| crystal | space group | method | atomic volume [A^3/atom] | measured |
|---|---|---|---|---|
| Pb$_3$Ti$_7$O$_{20}$ | Cmmm | r2SCAN+rVV10 | 11.3 | - |
| CaCu$_2$S$_2$ | P$\bar{3}$m1 | r2SCAN | 17.1 | - |
| Ho$_2$Ni$_2$Bi$_3$Sb | P4mm | r2SCAN | 23.3 | - |
| 1T-germanium diiodide | - | r2SCAN+D4 | 36.2 | GeI2 (P-6m2): volume = 32.94 Å³/atom (diffraction) |
| TiTa$_5$S | P4/nmm | r2SCAN+rVV10 | 17.4 | - |
| GaTeI | Pmn2$_1$ | rev-vdW-DF2 | 35.0 | - |
| ZrNF (zirconium nitride fluoride) | Pnma | r2SCAN+D4 | 12.0 | - |
| SrPd$_3$ | Pm$\bar{3}$m | r2SCAN | 18.6 | - |
| Cs$_4$PbCl$_6$ | R$\bar{3}$c | r2SCAN+rVV10 | 37.0 | - |
| tetragonal cuprous iodide | - | HSE06+D3 | 24.8 | CuI (F-43m): volume = 29.08 Å³/atom (diffraction) |
| La$_2$SbI$_2$ | P$\bar{3}$m1 | rev-vdW-DF2 | 38.9 | - |
| AlSbO$_4$ (aluminum antimonate) | I4$_1$md | r2SCAN | 10.2 | - |